{"formula": "HfZr₁₂Al₃", "sg": "P4/mmm", "case": "neutral Zr vacancy (site 1 of 5), relative to the pure elements, supercell of 32 atoms", "xc": "r2SCAN+SOC", "defect formation energy [eV]": 2.62}
{"formula": "HfPdSi", "sg": "P2₁/m", "xc": "r2SCAN meta-GGA", "atomic volume [Å3/atom]": 16.0, "experimental value": "HfPdSi (Pnma): volume = 16.05 Å³/atom (diffraction)"}
{"formula": "ordered Sc₀.₂₅In₀.₂₅Al₀.₅N", "sg": "P3m1", "case": "(112̄0) facet, t_film = 6.6 Å", "xc": "DFT-LDA", "valence band maximum below the vacuum level [eV]": 5.16}
{"formula": "BiSb₇O₄S₈", "sg": "I4mm", "xc": "rev-vdW-DF2", "remark": "doubtful: the gap is so narrow that the bands may be inverted", "reciprocal of the direction-averaged inverse hole effective mass [m₀]": 0.063}